Simulation summary

crystal; space group; system; theory; remark; net magnetic moment μ [μB/atom]; measured
Nd2NiO4; I4/mmm; -; r2SCAN meta-GGA; not the ground state; 1.14; -
MnFe7; Cmmm; -0.5% biaxial strain in the (010) plane; WC; -; 1.98; -
CoFeNiPd; Pmmm; -; DFT (PBE); -; 1.39; Fe0.25Co0.25Ni0.25Pd0.25 (alloy, Fm-3m): saturation moment per atom 1.478 μB (magnetization isotherm at 50 K)
Fe; I4/mmm; applied [100]–[001] shear of +6.75%; SCAN; -; 0.00; Fe (bct, I4/mmm): saturation moment per atom 2.2 μB (40 K, 0.8 nm film on MgO(001), Au capped, polarised neutron reflection)
Ge4LiNaNi6; Immm; -; DFT (PBE); -; 0.00; -
CrLiO6Si2; C2/c; -; PBE+U; -; 0.30; -
VSi3; Pm-3n; -; PW91; -; 0.32; -
Bi2FeO6Sc; R3; -; DFT (PBE); -; 0.50; -
CaMnSb2; P4/nmm; -; DFT (PBE); -; 0.00; -
Ni4O8SiTi; F-43m; +1.6% axial strain in the [001] direction; DFT (PBEsol); -; 0.57; -
TaMo3S5Se3; P3m1; +3% biaxial strain in the (0001) plane; HSE06 hybrid DFT; -; 0.00; -
B5PSm; P4mm; +1.2% axial strain in the [001] direction; DFT (PBE); -; 0.84; -